Task: estimate the PET-OMAD-S (machine-learned potential) result for V₇Rh in Im3̄m, No. 229.
Answer: E_form -0.18 eV per atom

Q: What does r²SCAN give for V3PtB4 in Pmmm (+3% biaxial strain in the (001) plane, other dimensions held)?
A: The average DOS within approximately ±0.2 eV of the Fermi level is 0.741 states/eV per atom, the E_strained − E_unstrained is 29.16 meV per atom and the mean in-plane stress σ∥ (positive = tensile) is 15.77 GPa.

Q: What does HSE give for Sn₂SiSe₃S in Cc, No. 9?
A: The E_form is -0.45 eV per atom.

Q: What does HSE give for NbZr₂Ru₄Ge₂Si₂ in Immm, No. 71?
A: The average DOS within approximately ±0.4 eV of the Fermi level is 0.337 states/eV per atom.

Task: estimate the r²SCAN result for Co₄Rh in I4/m, No. 87.
Answer: a-axis lattice constant 5.709 Å, lattice constant c 3.577 Å, ρ_calc 9.648 g cm⁻³ and average nearest-neighbor distance 2.506 Å

Q: What does GGA-PBEsol give for HfTi₂SiC₄ in P3m1, No. 156?
A: The electron band mass is 0.61 mₑ.

Task: estimate the r²SCAN result for Al₃NbW₂Ag₂ in Pmm2, No. 25 (under an applied pressure of 3 GPa).
Answer: average volume per atom 15.8 A^3/atom

Q: What does r²SCAN give for Ge3Sn8C in P3m1 (-3% biaxial strain in the (0001) plane)?
A: The average DOS within approximately ±0.4 eV of the Fermi level is 0.171 states/eV per atom, the E_strained − E_unstrained is 19.01 meV per atom and the mean in-plane stress σ∥ (positive = tensile) is -3.538 GPa.

Q: What does r²SCAN give for PtMnO₂ in R3̄m, No. 166?
A: The computed energy band gap is 0.00 eV.

Q: What does HSE give for Fr₃KBr₄ in Cmmm, No. 65 (under uniaxial strain of +3% in the [010] direction)?
A: The computed min. direct gap is 4.914 eV, the E_strained − E_unstrained is 2.721 meV per atom and the uniaxial normal stress (compression negative) is 0.580 GPa.

Q: What does GGA-PBEsol give for UAsTe in P4/nmm, No. 129 (+1.5% (001) biaxial strain)?
A: The a-axis lattice constant is 4.133 Å, the lattice constant c is 8.479 Å, the ρ_calc is 10.10 g cm⁻³, the average nearest-neighbor distance is 2.988 Å, the d_min(As–first shell) is 2.922 Å and the longest As bond length in the first coordination shell is 2.949 Å.
Experiment gives unstrained UAsTe (UGeTe type, I4/mmm) a density of 9.836 g/cm³ (X-ray diffraction). Experiment gives unstrained UAsTe (P4/nmm) a = 4.167, c = 8.764 Å (diffraction).

Task: estimate the GGA-PBEsol result for MgScTi4Co6 in I4/mmm (at 15 GPa).
Answer: net magnetization 0.00 μ_B/atom